Simulation summary

With r²SCAN, we obtain for Ni7Al6Si2 [R-3m] a volume of 12.1 A^3/atom.
With r²SCAN, we obtain for intermetallic Lu₄Co₇Ga [P3̄m1] a volume of 15.2 A^3/atom.
With r²SCAN, we obtain for CsSc2ThAsTe3 [P-3m1] a volume of 31.2 A^3/atom.
Calculations on La₄GeSe₃ [I4/mmm] with r²SCAN yield a volume of 29.2 A^3/atom.
Experimentally, CuAl2 (I4/mcm) has a volume of 14.96 Å³/atom (diffraction). Calculations on C16 copper dialuminide with r²SCAN yield a volume of 14.3 A^3/atom.
With r²SCAN, we obtain for rubidium lanthanum iridium oxide (Rb₃LaIrO₆) [R3̄c] a volume of 18.6 A^3/atom.
Calculations on intermetallic ScNiAl₂ [Cmcm] with r2SCAN+rVV10 yield a volume of 15.6 A^3/atom.
With r²SCAN, we obtain for intermetallic MnIr₂Be [Fm3̄m] a volume of 12.3 A^3/atom.
Calculations on barium strontium silicide (BaSrSi₄) [Pnma] with HSEsol yield a volume of 26.3 A^3/atom.
With revTPSS, we obtain for intermetallic IrPt [P4/nmm] a volume of 14.5 A^3/atom.
Calculations on Tl2ReO5 [P321] with r²SCAN yield a volume of 20.5 A^3/atom.
Calculations on beryllium tetraboride [Pnma] with r²SCAN yield a volume of 8.3 A^3/atom.
Calculations on lithium manganese oxide (Li₄Mn₁₁O₂₄) [C2/m] with r2SCAN+U yield a volume of 10.5 A^3/atom.
Calculations on CsV3O8 [P21/m] with r2SCAN+rVV10 yield a volume of 14.2 A^3/atom.
With r²SCAN, we obtain for Ag₂BaSiS₄ [I4̄2m] a volume of 23.1 A^3/atom.
With r2SCAN+rVV10, we obtain for Cu2AuTaTe4 [P-42m] a volume of 27.0 A^3/atom.
With HSE, we obtain for PbSi₂O₅ [Pnna] a volume of 14.5 A^3/atom.
Calculations on calcium bismuth sulfide (Ca₆Bi₂S₉) [Cmcm] with r2SCAN+rVV10 yield a volume of 23.8 A^3/atom.
With r2SCAN+rVV10, we obtain for ScIn3Se6 [R3] a volume of 25.2 A^3/atom.
With r²SCAN, we obtain for hafnium indium nitride (Hf₂In₂N) [R3̄m] a volume of 18.6 A^3/atom.
With r²SCAN, we obtain for beryllium scandium nitride (Be₃ScN₃) [P6₃/mmc] a volume of 8.1 A^3/atom.
Calculations on calcium rhodium hydride (Ca₂RhH₆) [Fm3̄m] with r²SCAN yield a volume of 10.3 A^3/atom.
With r²SCAN, we obtain for Li2TiN2 [Ibca] a volume of 10.8 A^3/atom.
Calculations on Ti₃WP₆O₂₄ [R3] with r2SCAN+U+rVV10 yield a volume of 13.2 A^3/atom.
With r²SCAN, we obtain for CdP₂H [C222₁] a volume of 20.5 A^3/atom.
Calculations on IrInSb [F-43m] with r²SCAN yield a volume of 21.5 A^3/atom.
Calculations on Al₄P₂I₃Br₃ [I4̄] with PBE0 yield a volume of 30.9 A^3/atom.
With r2SCAN+rVV10, we obtain for rubidium yttrium bismuth oxide (Rb₄Y₃BiO₈) [P6₃/mmc] a volume of 17.2 A^3/atom.
As measured, MoGe2 (Pnma) has a volume of 15.65 Å³/atom (diffraction). Calculations on β-molybdenum digermanide with r²SCAN yield a volume of 15.1 A^3/atom.
With r2SCAN+rVV10, we obtain for Ga₂GeTe₄ [R3̄m] a volume of 30.9 A^3/atom.
With r2SCAN+rVV10, we obtain for silver hafnium fluoride (AgHfF₇) [P2₁] a volume of 12.7 A^3/atom.
Calculations on TiNb2C3 [Immm] with r²SCAN yield a volume of 10.9 A^3/atom.